{"compound": "Y4N2S2Se", "space_group": "C2/m", "system": "Se_{S} (q = 0), supercell size: 27 atoms", "method": "HSE06", "computed largest Eg near the Fermi energy [eV]": 2.282, "computed HOMO-LUMO gap [eV]": 2.282}
{"compound": "Rb2Te5", "space_group": "C2/m", "system": "Va_{Rb} (q = 0), supercell size: 28 atoms", "method": "HLE17", "computed largest Eg near the Fermi energy [eV]": 0.777, "computed HOMO-LUMO gap [eV]": 0.000}
{"compound": "nickel(II) orthosilicate spinel", "method": "DD-PBE0", "computed largest Eg near the Fermi energy [eV]": 3.747, "computed HOMO-LUMO gap [eV]": 3.747, "largest atomic spin magnetic moment [μ_B]": 1.695, "measured": "Ni2SiO4 (Pnma): ordered moment 2.03 μB (for Ni, 2 K, neutron powder diffraction)"}
{"compound": "Si2CN4", "space_group": "Aea2", "system": "Ni substituting for Si, 12.5% Ni", "method": "DD-r2SCANH", "computed largest Eg near the Fermi energy [eV]": 2.267, "computed HOMO-LUMO gap [eV]": 1.541, "net spin magnetization integrated over the cell [μ_B]": 4, "largest atomic spin magnetic moment [μ_B]": 2.050}
{"compound": "wolframite-type scandium niobate", "system": "Mn_{Sc}, 1/4 substitution", "method": "HSE06", "computed largest Eg near the Fermi energy [eV]": 2.403, "computed HOMO-LUMO gap [eV]": 2.403, "net spin magnetization integrated over the cell [μ_B]": 4, "largest atomic spin magnetic moment [μ_B]": 3.523, "measured": "ScNbO4 (P2/c): optical gap 4.8 eV (from a fit with excitons, not a Tauc plot, at room temperature, by diffuse reflectance, on a powder)"}
{"compound": "AlBr4", "space_group": "P-1", "method": "PBE0-1/3", "computed largest Eg near the Fermi energy [eV]": 4.917, "computed HOMO-LUMO gap [eV]": 4.917}
{"compound": "InAl3PAs3", "space_group": "P3m1", "method": "HSE06", "computed largest Eg near the Fermi energy [eV]": 1.786, "computed HOMO-LUMO gap [eV]": 1.786}
{"compound": "MgO", "space_group": "Ibam", "system": "P substituting for O (site 2 of 3), 1 in 24", "method": "HSE06", "remark": "doubtful", "computed largest Eg near the Fermi energy [eV]": 1.675, "measured": "undoped MgO (Fm-3m): band gap 7.7 eV (direct, optical)"}
{"compound": "CsC", "space_group": "P31m", "system": "C_{i} (q = 0), supercell size: 36 atoms", "method": "HSE06", "computed largest Eg near the Fermi energy [eV]": 2.070, "computed HOMO-LUMO gap [eV]": 2.070}
{"compound": "Zr3GeO8", "space_group": "I-42m", "system": "Se_{Ge}, 1/4 substitution", "method": "HSE06", "computed largest Eg near the Fermi energy [eV]": 4.504, "computed HOMO-LUMO gap [eV]": 4.504}
{"compound": "alpha-potassium tetrabromozincate", "system": "Va_{Zn} (q = 0), supercell size: 28 atoms", "method": "HSE06", "computed largest Eg near the Fermi energy [eV]": 2.429, "computed HOMO-LUMO gap [eV]": 2.241}
{"compound": "potassium silver carbonate", "space_group": "Pcca", "system": "Ge_{C}, 25% Ge-doped", "method": "r2SCAN", "computed largest Eg near the Fermi energy [eV]": 2.369, "computed HOMO-LUMO gap [eV]": 2.369}
{"compound": "In6P5As", "space_group": "P-4m2", "method": "HSE06", "computed largest Eg near the Fermi energy [eV]": 1.179, "computed HOMO-LUMO gap [eV]": 1.179}
{"compound": "Li2TiTeO6", "space_group": "R3", "method": "LC-ωPBE", "computed largest Eg near the Fermi energy [eV]": 9.507, "computed HOMO-LUMO gap [eV]": 9.507, "measured": "Li2TiTeO6 (Pnn2): band gap 3.67 eV"}
{"compound": "cadmium oxalate", "space_group": "P2_1/c", "method": "evGW0@r2SCAN", "computed largest Eg near the Fermi energy [eV]": 6.501, "computed HOMO-LUMO gap [eV]": 6.501}
{"compound": "ZnIn2S2Se2", "space_group": "P1", "system": "P_{Se} (site 2 of 2), 1/10 substitution", "method": "DD-RSH-CAM", "computed largest Eg near the Fermi energy [eV]": 1.877, "computed HOMO-LUMO gap [eV]": 1.877, "net spin magnetization integrated over the cell [μ_B]": 1, "largest atomic spin magnetic moment [μ_B]": 0.482}
{"compound": "Na2ZrTeO6", "space_group": "R-3", "method": "DD-RSH-CAM", "computed largest Eg near the Fermi energy [eV]": 6.140, "computed HOMO-LUMO gap [eV]": 6.140}
{"compound": "ordered CdS0.6Te0.4", "space_group": "Cm", "system": "Va_{S} (q = 0) (site 2 of 3), supercell size: 30 atoms", "method": "HSE06", "computed largest Eg near the Fermi energy [eV]": 1.776, "computed HOMO-LUMO gap [eV]": 1.776, "measured": "CdS0.6Te0.4 (alloy): optical gap 1.54 eV (film, direct allowed transition, Tauc plot)"}
{"compound": "palmierite-type barium orthovanadate", "method": "HSE06", "computed largest Eg near the Fermi energy [eV]": 5.394, "computed HOMO-LUMO gap [eV]": 5.394, "measured": "optical gap 4.0 eV (rhombohedral, fundamental absorption boundary, optical absorption)"}
{"compound": "In2Ga2P3As", "space_group": "P1", "system": "Cd_{Ga} (site 3 of 4), 1/8 substitution", "method": "LDA", "computed largest Eg near the Fermi energy [eV]": 0.232, "computed HOMO-LUMO gap [eV]": 0.000}
{"compound": "CsRbY2Se4", "space_group": "P-6m2", "system": "Va_{Se} (q = 0) (site 2 of 2), supercell size: 32 atoms", "method": "HSE06", "computed largest Eg near the Fermi energy [eV]": 2.062, "computed HOMO-LUMO gap [eV]": 0.490, "net spin magnetization integrated over the cell [μ_B]": 0.000, "largest atomic spin magnetic moment [μ_B]": 0.000}
{"compound": "Ba2SrUO6", "space_group": "R-3", "method": "r2SCANh", "computed largest Eg near the Fermi energy [eV]": 3.595, "computed HOMO-LUMO gap [eV]": 3.595}
{"compound": "chalcopyrite copper gallium disulfide", "system": "Sb_{Cu}, 1/8 substitution", "method": "r2SCAN", "computed largest Eg near the Fermi energy [eV]": 1.112, "computed HOMO-LUMO gap [eV]": 1.112, "measured": "undoped CuGaS2 (chalcopyrite, I-42d): band gap 2.43 eV (300 K)"}
{"compound": "Fr2NaFeCl6", "space_group": "Fm-3m", "system": "Ti_{Fe}, 1/4 substitution", "method": "SCAN0", "remark": "doubtful", "computed largest Eg near the Fermi energy [eV]": 1.455}